formula & symmetry & experiment & method & G-modulus [GPa] & tensile modulus [GPa] \\
\hline
Mg$_{3}$(BO$_{3}$)F$_{3}$ & P6$_{3}$/m, hexagonal & - & r²SCAN & 67 & 169 \\
Ga$_{3}$O$_{3}$(PO$_{4}$) & R3m, rhombohedral & - & r2SCAN+rVV10 & 68 & 181 \\
Ba8Pt3P & R-3m & - & r²SCAN & 6 & 15 \\
BaZn$_{2}$(AsO$_{4}$)$_{2}$ & P2$_{1}$/c, monoclinic & - & r²SCAN & 19 & 51 \\
V$_{3}$S$_{4}$ & C2/m, monoclinic & - & r²SCAN & 64 & 154 \\
Ni3PtAl4 & P4/mmm & - & r²SCAN & 65 & 175 \\
Sr$_{3}$Mg$_{6}$In$_{5}$ & Immm, orthorhombic & - & r²SCAN & 23 & 57 \\
PrAsO$_{4}$ & I4$_{1}$/amd, tetragonal & - & r²SCAN & 43 & 116 \\
TiTa$_{3}$ & Fm$\bar{3}$m, cubic & - & r²SCAN & 43 & 118 \\
Al$_{2}$TeSe$_{2}$ & I4$_{1}$md, tetragonal & - & r2SCAN+rVV10 & 20 & 49 \\
CaMgBi$_{2}$ & P4/nmm, tetragonal & - & r2SCAN+rVV10 & 24 & 59 \\
Ti$_{3}$Si & P4$_{2}$/n, tetragonal & - & GGA-PBEsol & 64 & 166 \\
LaPd$_{6}$Cu$_{6}$ & Immm, orthorhombic & - & r²SCAN & 52 & 139 \\
La$_{2}$CuAg & Amm2, orthorhombic & - & r²SCAN & 10 & 29 \\
Y$_{5}$Se$_{4}$S & I4/mmm, tetragonal & - & r2SCAN+rVV10 & 36 & 95 \\
clinopyroxene NaCrGe$_{2}$O$_{6}$ & - & - & r2SCAN+U & 56 & 141 \\
Sr$_{3}$Pd$_{2}$Sn$_{7}$ & Cmmm, orthorhombic & - & r²SCAN & 25 & 66 \\
Nd$_{2}$GaSe & Cmcm, orthorhombic & - & r2SCAN+rVV10 & 42 & 106 \\
zinc-blende GaP & - & shear modulus = 56.5 GPa, Young's modulus = 142 GPa & r²SCAN & 58 & 142 \\
B2 FeRh & Pm-3m & Young's modulus = 170 GPa (measured Young's modulus) & r²SCAN & 86 & 229 \\
La$_{3}$Bi$_{2}$Se & P$\bar{3}$m1, trigonal & - & GGA-PBEsol & 32 & 81 \\
wurtz-stannite Ag$_{2}$CdSiS$_{4}$ & - & - & r2SCAN+rVV10 & 15 & 42 \\
hexagonal antiperovskite Ba3SbN & P63/mmc & - & r2SCAN+rVV10 & 16 & 42 \\
Zn2NiSeO6 & C2/c & - & r2SCAN+U & 60 & 160 \\